Simulation summary

[LDA] Fe3Ti2Si (P-3m1): atomic volume = 11.3 Å³/atom
[GGA-PBEsol] SnGeSe4 (C2): atomic volume = 28.6 Å³/atom
[r2SCAN+D3(BJ)-ATM] Rb3ClBr2 (Immm): atomic volume = 38.9 Å³/atom
[r²SCAN] MgNb2O5 (Cmcm): atomic volume = 14.1 Å³/atom
[r²SCAN] HfTi2Os3Al6 (Imm2): atomic volume = 14.8 Å³/atom
[LDA] Zr2Al (I4/mmm): atomic volume = 19.6 Å³/atom
[HSE] TaAlSn (Imma): atomic volume = 22.5 Å³/atom
[GGA-PBEsol] cubic strontium dichloride, biaxial ε_∥ = -1.2%, (111) plane: atomic volume = 27.3 Å³/atom; vs measured: unstrained SrCl2 (Fm-3m): volume = 28.30 Å³/atom (diffraction)